Cs2NaYCl6 (Fm-3m) by DFT-LDA => E_f -2.36 eV/atom; vs measured: formation enthalpy -2.5 eV/atom (ideal cryolite (elpasolite), cubic, single crystal, 298 K, solution calorimetry with thermochemical cycle)